First-principles data

Crystal, Space group, Theory, Result, lab value
FeCO3, No. 15, r2SCAN+U, volume 9.8 Å³/atom, FeCO3 (R-3c): volume = 9.75 Å³/atom (diffraction)
ScCrV2O6, P1, r2SCAN+U, energy of formation -2.81 eV/atom, -